Computed values

hexagonal MgYZn4 in P6/mmm, hexagonal / r²SCAN / a-axis lattice constant: 4.309 Å / length of lattice vector c: 6.779 Å / density: 5.707 g/cm³ / mean distance to the closest neighbouring atom: 2.664 Å
orthorhombic CsPS3 in Immm, orthorhombic / HSE / a-axis lattice constant: 7.327 Å / unit-cell parameter b: 9.354 Å / length of lattice vector c: 9.667 Å / density: 2.607 g/cm³ / mean distance to the closest neighbouring atom: 2.352 Å
SrCaTi2O6 in Pmc21 / r²SCAN / a-axis lattice constant: 7.712 Å / unit-cell parameter b: 5.474 Å / length of lattice vector c: 5.498 Å / density: 4.571 g/cm³ / mean distance to the closest neighbouring atom: 2.014 Å
4H-zinc(II) sulfide, uniaxially strained by -1.2% along [11-20] / r²SCAN / a-axis lattice constant: 3.811 Å / length of lattice vector c: 12.49 Å / density: 4.154 g/cm³ / mean distance to the closest neighbouring atom: 2.327 Å / minimum first-shell distance around S: 2.327 Å / maximum first-shell bond length around sulfur: 2.336 Å; vs observed: unstrained ZnS (4H, P63mc): a = 3.82, c = 12.48 Å; unstrained ZnS (wurtzite 2H, P63mc): density = 4.09 g/cm³ (X-ray density)
LaMoO4 in C2/c / GGA-PBEsol / a-axis lattice constant: 7.086 Å / unit-cell parameter b: 11.43 Å / length of lattice vector c: 5.108 Å / density: 6.197 g/cm³ / mean distance to the closest neighbouring atom: 1.960 Å / interaxial angle β in the conventional cell: 129.3 deg
trigonal TiSi2C3 in P3m1, trigonal, uniaxially strained by -1% along [0001] / r²SCAN / a-axis lattice constant: 3.152 Å / length of lattice vector c: 7.790 Å / density: 3.470 g/cm³ / mean distance to the closest neighbouring atom: 1.903 Å / minimum first-shell distance around C: 1.868 Å / maximum first-shell bond length around carbon: 2.065 Å
MgLa2ZrO in P4/mmm / r²SCAN / a-axis lattice constant: 5.314 Å / length of lattice vector c: 4.287 Å / density: 5.614 g/cm³ / mean distance to the closest neighbouring atom: 2.603 Å / mean La–neighbor distance (2 nearest neighbors): 2.657 Å
chalcopyrite MgSiP2 in I-42d, -2% uniaxial strain along [110] / r²SCAN / a-axis lattice constant: 5.666 Å / length of lattice vector c: 10.34 Å / density: 2.289 g/cm³ / mean distance to the closest neighbouring atom: 2.317 Å / minimum first-shell distance around Mg: 2.526 Å / maximum first-shell bond length around magnesium: 2.539 Å; vs observed: unstrained MgSiP2 (I-42d): a = 5.72, c = 10.11 Å; unstrained MgSiP2 (chalcopyrite, I-42d): density = 2.3 g/cm³ (298 K, X-ray)
rhombohedral CaLa2Ir in R-3m, rhombohedral / r²SCAN / a-axis lattice constant: 4.184 Å / length of lattice vector c: 30.16 Å / density: 5.557 g/cm³ / mean distance to the closest neighbouring atom: 3.192 Å
trigonal In3Al3N2As4 in P3m1, trigonal / r²SCAN / a-axis lattice constant: 3.896 Å / length of lattice vector c: 19.17 Å / density: 4.962 g/cm³ / mean distance to the closest neighbouring atom: 2.297 Å
monoclinic gallia, uniaxially strained by -1.6% along [100] / r²SCAN / a-axis lattice constant: 12.09 Å / unit-cell parameter b: 3.062 Å / length of lattice vector c: 5.858 Å / density: 5.915 g/cm³ / mean distance to the closest neighbouring atom: 1.864 Å / minimum first-shell distance around Ga: 1.840 Å; vs observed: Ga2O3 (beta (monoclinic), C2/m): a = 12.214, b = 3.037, c = 5.798 Å (on the paper's own axes); unstrained Ga2O3 (β, C2/m): density = 5.88 g/cm³ (X-ray density)
tetragonal ordered Mg0.5Zn0.5O in P-4m2, tetragonal / r²SCAN / a-axis lattice constant: 3.239 Å / length of lattice vector c: 4.503 Å / density: 4.277 g/cm³ / mean distance to the closest neighbouring atom: 1.967 Å / minimum first-shell distance around O: 1.962 Å / maximum first-shell bond length around oxygen: 1.983 Å